Simulation summary

Within HSE06 hybrid DFT, Pb4MgSe5 (lead magnesium selenide) (space group R-3m) (remark: doubtful: it includes the strain energy of another functional's geometry) is found to have an energy of formation of -0.74 eV per atom.
Within DFT-LDA, CdAs2 (cadmium diarsenide) (space group I4122) (under uniaxial strain of -2.25% in the [110] direction) is found to have a volume of 23.6 Å³ per atom.
In the lab, Ti2Ni (Fd-3m) shows a formation enthalpy of -75.8 kJ/mol (give or take 0.018, by solution calorimetry). Within r2SCAN meta-GGA, Ti2Ni (space group I4/mmm) is found to have an energy of formation of -0.29 eV per atom.
the Nb-Cr compound Nb5Cr (space group Cmmm) (under biaxial strain of -1.2% in the (010) plane) was studied in r2SCAN meta-GGA, where its longest distance from Cr to its first shell of neighbours equals 2.824 Å and its strain normal to the (010) plane equals 1.833 %.
In2Ga2AlN5 (indium gallium aluminum nitride) (space group R3m) was studied in HSE06 hybrid DFT, where its theoretical smallest direct gap equals 1.649 eV and its hole mass (harmonic mean over directions) equals 0.467 m_e.
Within vdW-DF3-opt2, β-niobium monohydride is found to have an energy of formation of -0.27 eV per atom.
Within DFT (PBEsol), Rb2AuCl (rubidium gold chloride) (space group P4/mmm) is found to have an energy of formation of -1.02 eV per atom.
Within HSE06 hybrid DFT, Cu2NiSiO4 (space group P2/m) (under uniaxial strain of -0.8% in the [001] direction) is found to have a volume of 10.0 Å³ per atom.
Within DFT (PBEsol), MgHgZn3Te5 (space group R3m) (remark: without LO-TO splitting) is found to have a top optical phonon of 278 cm⁻¹.
Within DFT-LDA, D03 Mn3Ga (space group Fm-3m) (remark: not the ground state; doubtful) is found to have a lowest optical phonon at the zone centre (negative if imaginary) of 86.50 cm⁻¹.
Within DFT-LDA, Ga2AlPAs2 (space group Imm2) is found to have a mean electron mass of 0.08 electron masses.
Sb2S2Te (space group C2/m) was studied in HSE06+D3(BJ), where its volume equals 25.3 Å³ per atom.
YTiB4 (space group P6/mmm) was studied in r2SCAN meta-GGA, where its resistivity times mean free path, ρλ (along c) equals 14.57 10⁻¹⁶ Ω m².
Within DFT (PBEsol), the Cu-Ag compound Cu5Ag (space group F-43m) is found to have an energy of formation of 0.13 eV per atom.
the Sr-Ca-Ag-In compound SrCa3Ag6In2 (space group R3m) was studied in PET-MAD-S 1.6 (machine-learned potential), where its lowest optical phonon at the zone centre (negative if imaginary) equals 48.79 cm⁻¹.
Within vdW-DF-cx, Bi3ScSe3Te3 (space group R3m) is found to have a hole mass (harmonic mean over directions) of 2.807 m_e.
Within r2SCAN meta-GGA, La3Zn2Ga (space group P4/mmm) (+0.75% biaxial strain in the (100) plane) is found to have a density of states within about 0.2 eV of the Fermi level of 1.027 states/eV per atom, an energy relative to the unstrained cell of 0.564 meV/atom and a mean in-plane stress, positive in tension of 0.487 GPa.
Cd3Zn2Se2Te3 (space group Imm2) was studied in DFT-LDA, where its theoretical band gap equals 0.55 eV.
Within r2SCAN meta-GGA, Pt2Cu5Ni (space group I4/mmm) (+2% biaxial strain in the (100) plane) is found to have a lattice constant c of 7.513 Å, a density of 12.57 g/cm³, a mean distance to the nearest neighbour of 2.549 Å, a shortest distance from Cu to its first shell of neighbours of 2.549 Å, a longest distance from Cu to its first shell of neighbours of 2.643 Å and a strain normal to the (100) plane of -1.657 %.
Al5As3O3 (space group Pmm2) was studied in HSE06 hybrid DFT, where its bulk modulus equals 81 GPa.
CsRb3Te2 (cesium rubidium telluride) (space group P-4m2) was studied in HSE06 hybrid DFT, where its volume equals 54.2 Å³ per atom.
Within r2SCAN meta-GGA, YSAt (space group P21/m) is found to have a mean electron mass of 1.17 electron masses.
BaSr2CaO4 (space group Cmmm) (-2.4% biaxial strain in the (001) plane) was studied in HSE06+BSE, where its refractive index at 589 nm with excitons equals 2.101.
Within HSE06 hybrid DFT, BeCdO2 (space group Pmn21) is found to have an energy of formation of -1.79 eV per atom.